Calculated properties

Calculations on NiTiSi4 in P4/mmm with PBEsol yield a density of 4.197 g/cm³, a mean distance to the nearest neighbour of 2.385 Å, a lattice constant a of 3.545 Å, a lattice constant c of 6.891 Å and a mean distance from the Ti site to its 8 nearest neighbours of 2.612 Å.
With PW91, we obtain for Ni3CoHf6Si6 in Cm ((001) biaxial strain, ε = +0.75%) a density of states within about 0.4 eV of the Fermi level of 0.525 states/eV per atom.
With B3LYP, we obtain for ordered Hf0.25Ti0.25Zr0.5O2 in I-42m ((001) biaxial strain, ε∥ = +2.25%, ε⊥ = 0) a computed smallest direct gap of 5.357 eV.
With r2SCAN, we obtain for ordered CsSnBr0.5Cl2.5 in I4/mmm a volume of 35.2 Å³/atom.
With PBE+D3(BJ), we obtain for MgI2O6 in P3 (+1.6% biaxial strain in the (0001) plane, other dimensions held) an energy relative to the unstrained cell of 2.517 meV/atom and a mean in-plane stress, positive in tension of 2.077 GPa.
Calculations on ordered Hf0.25Ti0.75Si in Pm ((001) biaxial strain, ε = -1%) with PBEsol yield a longest distance from Ti to its first shell of neighbours of 2.821 Å and a strain normal to the (001) plane of 0.896 %.
Calculations on chalcopyrite MgSiSb2 with PET-OMAD-S (machine-learned potential) yield a volume of 29.8 Å³/atom.
Calculations on SbVS4 in P-6m2 (with the lattice vectors of SbVSe4) with PBE+D3(BJ) yield a net magnetic moment of 0.17 μB/atom.
As measured, unstrained Ag2PbO2 (C2/c) has a volume of 17.34 Å³/atom (diffraction). Calculations on silver plumbite (Ag2PbO2) in C2/c ((001) biaxial strain, ε = -1.5%) with r2SCAN yield a volume of 17.4 Å³/atom.
With r2SCAN, we obtain for MoZr2HfC2N2 in Cm a lattice constant a of 12.47 Å, a lattice constant b of 3.191 Å, a lattice constant c of 5.542 Å, a density of 8.543 g/cm³, a mean distance to the nearest neighbour of 2.242 Å and a β of the conventional cell of 116.2 °.
With PBE, we obtain for CaLi2I4 in P-42m a lowest optical phonon at the zone centre (negative if imaginary) of 33.36 cm⁻¹.
With PBE+U, we obtain for ordered SrHf0.5Zr0.5O3 in P4/mmm a mean electron effective mass of 0.52 m_e.
With r2SCAN+D3(BJ), we obtain for PtNbS4 in P2/m a density of states within about 0.2 eV of the Fermi level of 0.571 states/eV per atom.
With MACE-MPA-0 (machine-learned potential), we obtain for Eu2AgCuAs2 in P-6m2 a bulk modulus of 56 GPa.
Calculations on GeYGa3Te7 in P3m1 with LDA (remark: doubtful: it includes the strain energy of another functional's geometry) yield a formation energy of -0.40 eV/atom.
With HSE06@PBE, we obtain for ZnCs3Br5 in I4/mcm ((001) biaxial strain, ε = -4.5%) a computed band gap of 4.95 eV.
Calculations on a two-dimensional crystal of Bi3SbSe6 with HSE06 yield a computed band gap of 1.25 eV.
Calculations on ordered Sn0.5Ge0.5Se2 in C2/m (atomic ordering with P-3m1 symmetry) with PET-OMat-S (machine-learned potential) (remark: doubtful: it includes the strain energy of another functional's geometry) yield an energy relative to the C2/m order of 4.229 meV/atom.
With PBE, we obtain for gallium antimonate (GaSbO4) in P3121 a volume of 16.5 Å³/atom.
In the lab, Mo (Im-3m) shows a product of resistivity and mean free path of 6.2 10⁻¹⁶ Ω m² (film, 295 K, by Fuchs' model, Fuchs-Sondheimer fit of resistivity against thickness). In the lab, Mo (Im-3m) at ambient pressure shows a plasma energy of 7.46 eV (Drude fit by eye to infrared optical constants). Calculations on body-centered cubic molybdenum (under 6 GPa) with PBEsol yield a density of states within about 0.2 eV of the Fermi level of 0.612 states/eV per atom, a mean Fermi velocity of 8.217 10⁵ m/s, a Drude plasma energy (mean over directions) of 9.034 eV and a resistivity times mean free path, ρλ (mean over directions) of 5.734 10⁻¹⁶ Ω m².
Experimentally, MgTi2O5 (Cmcm) has a formation enthalpy of -2509.3 kJ/mol, or -3.251 eV/atom (298 K, solution calorimetry). With LAK, we obtain for karrooite (magnesium dititanate) in Cmcm a formation energy of -3.35 eV/atom.
Calculations on GeSi5 in P3m1 with PET-OMat-S (machine-learned potential) yield a bulk modulus of 82 GPa.
With HSE06@PBE, we obtain for ordered Ge0.125Si0.875C in P3m1 (-2.25% uniaxial deformation along [0001]) a computed band gap of 2.89 eV.
Calculations on Sn2Ru in I4/mcm (under 10 GPa) with r2SCAN yield a density of states within about 0.2 eV of the Fermi level of 0.553 states/eV per atom.